DFT results

r²SCAN predicts that the (001) surface of SnGe2 [C2/m] (8.2 Å film, hydrogen-capped) has a nucleus-to-nucleus film thickness excluding hydrogen atoms of 6.950 Å and a shortest distance between non-H atoms of 2.438 Å.
HSE predicts that ordered Cd0.75Hg0.25S [Pm] has a calculated VBM–CBM gap of 1.71 eV.
PET-OMat-S (machine-learned potential) gives Eu1 Ge1 Mg2 Si1 [Cmcm] an E_form of -0.43 eV atom⁻¹.
r²SCAN gives the (100) surface of MgSbSe2I [C2/m] (6.6 Å film) a valence band maximum below the vacuum level of 5.71 eV.
r²SCAN gives a (101)-oriented surface of Co-Cu-Al compound Co2CuAl3 [P4/mmm] (8.1 Å thick layer) (remark: doubtful: the reference from which the result counts may be unsound) a surface energy σ of 2.30 J/m².
vdW-DF3-opt2 gives the sodium iridium sulfide NaIrS2 [P-3m1] a calculated VBM–CBM gap of 1.02 eV.
BEEF-vdW gives substitutional Si on the Ge site in strontium copper platinum germanide SrCuPtGe2 [I-4m2] (substitution level 1/10) a substitution energy E_sub of -0.18 eV.
r²SCAN+SOC predicts that substitutional W on the Ta site in hexagonal Ta2N [P-31m] (substitution level 1/18) has a DOS near EF (about ±0.4 eV) of 0.376 states/eV per atom.
SevenNet-l3i5 (machine-learned potential) predicts that the potassium calcium tin sulfide K2CaSn2S4 [C2/m] has a B0 of 18 GPa.
r²SCAN gives Hg substituting for Al in Ca4Al6O13 [I-43m] (1 in 12) a net magnetic moment of the simulation cell (spin only) of 1 μ_B and a maximum local spin moment of 0.149 μ_B.
HSE gives a neutral Mo-on-W antisite in NbWMo2 [Fm-3m] (32-atom cell, from the pure elements) (remark: doubtful: it includes the strain energy of another functional's geometry) a formation energy of 0.10 eV.
GGA-PBEsol gives the (010) surface of Si2CGe [Cm] (5.0 Å film) a work function of 4.41 eV.
HSE predicts that a (001)-oriented surface of ordered Ge0.2Si0.8 [I41/amd] (20.5 Å film with H-terminated surfaces) has an electron affinity of 3.75 eV.
HSE predicts that a (10-10)-oriented surface of Mn-Fe-Al compound Mn2Fe3Al4 [P-3m1] (7.1 Å thick layer) has a net spin moment of 1.59 μB/atom.
r²SCAN+rVV10 predicts that a neutral Co vacancy (site 2 of 2) in Co4PtAl5 [P4/mmm] (40-atom cell, from the pure elements) has a formation energy of 1.37 eV.
BEEF-vdW gives a neutral Te vacancy (site 7 of 7) in TiMo3STe7 [Pm] (24-atom cell) a DOS near EF (about ±0.4 eV) of 0.557 states/eV per atom.
PET-OMAD-S (machine-learned potential) gives neutral Ga on the Pd site in lanthanum palladium gallium nitride LaPdGaN [P4/nmm] (relative to the pure elements, supercell of 32 atoms) a formation energy of 0.51 eV.
SOGGA gives a neutral Nb-site vacancy in calcium chromium niobium oxide Ca2CrNbO6 [P21/c] (simulation box of 40 atoms) (remark: not the ground state) a net magnetic moment of the simulation cell (spin only) of 7 μ_B and a maximum local spin moment of 1.863 μ_B.
MACE-MPA-0 (machine-learned potential) gives the strontium indium oxide Sr3InO [P63/mmc] a C44 of 6.33 GPa and a VRH Poisson's ratio of 0.322.
OFR2 gives substitutional Ni on the Zn site in Ti-Ru-Zn compound Ti2RuZn [P4/mmm] (substitution level 1/8) (remark: doubtful: it includes the strain energy of another functional's geometry) a substitution energy E_sub of -0.03 eV.
r²SCAN gives a (100)-oriented surface of copper hafnium sulfide Cu2HfS3 [P21/m] (6.0 Å thick layer) a surface energy σ of 0.33 J/m².
r²SCAN gives a (10-10)-oriented surface of Sr-Rh-In-Sn compound Sr3RhIn3Sn2 [P-62m] (6.7 Å thick layer) a work function of 3.42 eV.
When Ga0.25Al0.75N (alloy, wurtzite, P63mc) is measured, the band gap is 5.25 eV (film, 300 K, deep-UV photoluminescence). r²SCAN gives substitutional As on the N site (site 4 of 4) in ordered Ga0.25Al0.75N [Cc] (substitution level 1/16) a calculated largest Eg near the Fermi energy of 1.288 eV and a calculated energy gap between occupied and unoccupied states of 1.288 eV.
r²SCAN+D3(BJ) predicts that a sheet of hafnium zirconium sulfide HfZr2S6 [R-3] (2L) has an electron affinity of 5.25 eV.